Calculated properties

r2SCAN0 run on Ge2STe in Cm, under biaxial strain of +0.5% in the (001) plane finished: calculated energy band gap = 1.5 eV
HISS+SOC run on Ga4N2PSb in Cm finished: calculated energy band gap = 0.0 eV
HSE06 hybrid DFT run on Fe2CoIr6 in P-31m finished: calculated energy band gap = 0.0 eV
PBEsol0 run on caesium tellurate in I4/mmm, fixed Rb2TeO4 cell finished: calculated energy band gap = 3.6 eV
DFT (PBEsol) run on Ti8In in I4/mmm finished: calculated energy band gap = 0.0 eV
HSE06 hybrid DFT run on BaPbHgO2Br2 in Cm finished: calculated energy band gap = 3.9 eV
DFT-LDA run on tetragonal zinc diphosphide, under biaxial strain of +3% in the (001) plane finished: calculated energy band gap = 1.2 eV; vs expt.: unstrained ZnP2 (P41212): band gap 2.18 eV (single crystal, 293 K)
PBEsol0 run on Al3PAs2 in I-4m2, under biaxial strain of +1.6% in the (110) plane finished: calculated energy band gap = 2.6 eV
GW (G₀W₀@r2SCAN) run on LaZrTaO6 in P-31c finished: calculated energy band gap = 6.4 eV
HSE12 run on RbNaMgO2 in C2/c finished: calculated energy band gap = 4.7 eV
rSCAN run on Sc2InYN4 in P4mm finished: calculated energy band gap = 0.8 eV
HSE06 hybrid DFT run on BAlAs2 in Pmm2 finished: calculated energy band gap = 0.8 eV